DFT results

Formula	Space group	Case	Functional	Remark	Result	experiment
HfSiC<sub>2</sub>	Cm, #8	-	PBEsol	doubtful	hole effective mass (harmonic mean over directions) 1.176 m_0	-
β-Bi<sub>2</sub>Ti<sub>4</sub>O<sub>11</sub>	-	uniaxially strained by -0.5% along [010]	HSE06	-	volume 12.1 Å³ per atom	unstrained Bi2Ti4O11 (C2/m): volume = 12.24 Å³/atom (diffraction)
Pt<sub>5</sub>Au	P4/mmm, #123	biaxial ε<sub>∥</sub> = -2.4%, (001) plane	HSE06	-	calculated band gap 0.00 eV	-
Hf<sub>3</sub>Se<sub>4</sub>Te<sub>2</sub>	C2/m, #12	biaxial ε<sub>∥</sub> = -4.5%, (100) plane	r2SCAN+rVV10	-	calculated band gap 0.00 eV	-
RbKNaTaSe<sub>4</sub>	I-4, #82	-	PBEsol	-	effective mass of electrons 1.04 m_0	-
Ag<sub>2</sub>GaBS<sub>4</sub>	I-4, #82	-	PBEsol	-	volume 18.2 Å³ per atom	-
La<sub>4</sub>AsPBr<sub>4</sub>	C2/m, #12	-	vdW-DF-cx	-	D(E) averaged from about 0.4 eV below to about 0.4 eV above E<sub>F</sub> 0.322 states/eV per atom; formation energy referenced to the P-3m1 phases of La<sub>2</sub>PBr<sub>2</sub> and La<sub>2</sub>AsBr<sub>2</sub> 0.757 meV/atom	-
KNa<sub>2</sub>POS<sub>3</sub>	Cm, #8	-	HSE06	-	calculated band gap 4.26 eV	-
Hf<sub>3</sub>Ti<sub>2</sub>SSe<sub>9</sub>	P3m1, #156	-	HSE06	-	calculated band gap 0.55 eV	-
LaPo	Fm-3m, #225	-	PBEsol	-	D(E) averaged from about 0.4 eV below to about 0.4 eV above E<sub>F</sub> 0.741 states/eV per atom; highest zone-center phonon frequency of the computed cell 134.0 cm^-1	-
Ca<sub>2</sub>PdO<sub>4</sub>	Cmmm, #65	-	SevenNet-l3i5 (machine-learned potential)	-	E<sub>form</sub> -1.92 eV per atom	-
LaCuP<sub>2</sub>	I-4m2, #119	-	PET-OMat-S (machine-learned potential)	-	volume 19.5 Å³ per atom	-
Sc2MoGa5	I4mm	-	PBEsol	-	E<sub>form</sub> -0.45 eV per atom	-
Ta<sub>2</sub>Au	P4/nmm, #129	-	HISS+SOC	-	calculated band gap 0.00 eV	-
BaCu<sub>2</sub>GeSe<sub>4</sub>	I222, #23	biaxial ε<sub>∥</sub> = -0.75%, (001) plane	HSE06	-	volume 26.1 Å³ per atom	-
TeSe<sub>2</sub>	C2/m, #12	(100) in-plane biaxial strain of -4.5%, no out-of-plane cell relaxation	rev-vdW-DF2	-	mean distance to the closest neighbouring atom 2.537 Å; minimum distance from Se to its nearest neighbors 2.408 Å; distance from Se to its farthest first-shell neighbor 2.408 Å	-
Rb<sub>4</sub>HCl<sub>2</sub>Br	P2/m, #10	-	PBEsol	-	volume 34.9 Å³ per atom	-
HgMgZn2SeTe3	Pm	-	r²SCAN	-	volume 29.8 Å³ per atom	-
Cs<sub>3</sub>TaS<sub>2</sub>Se<sub>2</sub>	Fmm2, #42	biaxial ε<sub>∥</sub> = +1%, (001) plane	PBEsol	-	lowest optical-branch frequency at the BZ center (negative for an imaginary mode) 33.72 cm^-1	-
YTaGe	P4/nmm	-	r²SCAN	-	lowest optical-branch frequency at the BZ center (negative for an imaginary mode) 112.7 cm^-1	-
Al<sub>4</sub>GaP<sub>3</sub>Se<sub>3</sub>	Pmm2, #25	-	r²SCAN	-	lowest optical-branch frequency at the BZ center (negative for an imaginary mode) 55.40 cm^-1; relative permittivity ε<sub>r</sub> (electronic contribution, averaged over directions) 6.688; static refractive index n(0) averaged over directions 2.586	-
Ni3Fe	I4/mmm	-	PBEsol	-	magnetic moment 1.12 μ_B/atom	Fe0.25Ni0.75 (Pm-3m): saturation moment per atom = 1.22 μB (single crystal, 300 K, atomically ordered, volume magnetization)
Ga<sub>3</sub>Al<sub>3</sub>P<sub>4</sub>As<sub>2</sub>	P3m1, #156	-	PET-OMat-S (machine-learned potential)	-	elastic stiffness coefficient c<sub>44</sub> 39.94 GPa; Poisson's ratio from the Hill-averaged bulk and shear moduli 0.244; empirical-model Hv 6.775 GPa; polycrystalline longitudinal sound velocity 6.082 km s⁻¹; polycrystalline transverse sound velocity 3.538 km s⁻¹; Debye temperature (elastic) 418.5 K	-
Mg<sub>3</sub>ZnTe<sub>4</sub>	P-43m, #215	-	PBEsol	without LO-TO splitting	highest optical phonon frequency at Γ 272 cm^-1	-